Simulation summary

formula; space group; functional; magnetization M [Bohr magnetons per atom]; observed
K5CoO4; Pmn21; r2SCAN meta-GGA; 0.00; -
MoFe2Al; Fm-3m; DFT (PBEsol); 0.20; -
CrNb3S6; P6322; BLYP; 0.30; saturation moment per atom = 0.268 μB (sqrt3 x sqrt3 Cr-intercalated 2H-NbS2, single crystal, 2 K, M(H) magnetometry)
Co5SbAs; Fd-3m; DFT (PBE); 0.79; -